Computed values

* pyrite-type SiN2, (001) facet, d_slab = 6.7 Å: DFT (PBEsol) surface energy γ 2.55 J/m^2
* Ni3Fe2Mn [Amm2], (010) facet, d_slab = 5.2 Å: DFT (PBEsol) surface energy γ 2.62 J/m^2
* VWN2 [P3m1], Ti substituting for V (site 3 of 3), 1 in 12: DFT (r2SCAN) unit-cell parameter a 2.814 Å, c 16.51 Å, average of the 6 shortest interatomic distances from the doping site 2.124 Å, relative variation of the volume per atom 0.437 %
* Ti4BiN2S [P-6m2], (11-20) surface, 4.8 Å film: DFT (r2SCAN) mean nearest-neighbour distance 2.178 Å, slab thickness between the outermost nuclei 4.329 Å, minimum distance between any two atoms 1.963 Å
* Pb3O4 [P42/mbc], Ge substituting for Pb (6-fold site), 1 in 12: hybrid DFT (HSE06) (remark: doubtful: it includes the strain energy of another functional's geometry) substitution energy -2.36 eV
* VCs2F4 [I4/mmm], (100) facet, d_slab = 8.5 Å: DFT (PBEsol) (remark: not the ground state) surface energy γ 0.37 J/m^2
* perovskite YGaO3 [Pnma], Ba substituting for Y, 1 in 8: DFT (PBEsol) substitution energy 5.00 eV
* OsSrO3 [C2/m]: DFT (LDA) density of states N(E) averaged over approximately EF ± 0.2 eV 0.306 states/eV per atom
* epsilon-TiO, Ti-site Ir (6-fold site), 1/18 substitution: hybrid DFT (HSE06) density of states N(E) averaged over approximately EF ± 0.4 eV 0.117 states/eV per atom
* CuIrSc2 [Fm-3m], Sc-site W, 1/16 substitution: DFT (r2SCAN) substitution energy 2.44 eV
* Li2O [Fm-3m], Li-site Zr, 1/32 substitution: DFT (LDA) calculated largest energy gap near the Fermi level 3.676 eV, calculated electronic gap between occupied and empty levels 0.000 eV [measured: undoped Li2O (Fm-3m): optical gap 6.6 eV (optical absorption)]
* Pt6Fe7 [R-3m], (10-11) facet, d_slab = 8.1 Å: DFT (PBEsol) magnetic moment 1.69 Bohr magnetons per atom
* SrRh2Sn2 [I4/mmm]: PET-OMAD-S (machine-learned potential) formation enthalpy -0.61 eV atom⁻¹
* Zn2MgSrF8 [Cmmm], (100) facet, d_slab = 10.1 Å: WC ionization energy 8.13 eV
* Bi2Ca2RbCs [P4mm], neutral Bi vacancy (site 1 of 2), 24-atom simulation cell: DFT (LDA) calculated largest energy gap near the Fermi level 0.446 eV, calculated electronic gap between occupied and empty levels 0.000 eV
* CuPd7P2 [I4/mmm], (100) facet, d_slab = 5.8 Å: DFT (LDA) (remark: doubtful) density of states N(E) averaged over approximately EF ± 0.2 eV 0.398 states/eV per atom